Simulation summary

CuHfIrSc (No. 216), (110) face, film thickness 6.8 Å / HSE06 / WF 3.87 eV
Al12CoMn (No. 38), neutral Mn-on-Al antisite (Mn_Al) (next to 9 Al and 2 Co), 42-atom host supercell / optB86b-vdW / D(E) averaged from about 0.4 eV below to about 0.4 eV above EF 0.355 states/eV per atom / degree of spin polarisation around EF -9.27 % / cell spin magnetic moment 3.218 Bohr magnetons / highest spin magnetic moment among all atomic sites 2.988 Bohr magnetons
AuCa2Mg (No. 123), neutral Mg vacancy (V_Mg), 32-atom host supercell / PBEsol / D(E) averaged from about 0.4 eV below to about 0.4 eV above EF 0.700 states/eV per atom
Sr2SiO4 (P21/m) / r²SCAN / electron band mass 0.46 m_0
AuPdSi2Sr (No. 119) / PBEsol (remark: without LO-TO splitting) / maximum zone-center phonon frequency (no LO-TO splitting) 354 cm-1
Sb3Y5 (No. 193) / r²SCAN / lattice parameter a 8.980 Å / c-axis length 6.336 Å [observed: a = 8.889, c = 6.326 Å (powder X-ray diffraction)]
B4Mn2Ta (No. 71) / HSE06 / D(E) averaged from about 0.2 eV below to about 0.2 eV above EF 0.188 states/eV per atom / degree of spin polarisation around EF 11.17 % / highest spin magnetic moment among all atomic sites 2.781 Bohr magnetons
AlSb2Sr6 (No. 189) / BLYP / D(E) averaged from about 0.2 eV below to about 0.2 eV above EF 0.769 states/eV per atom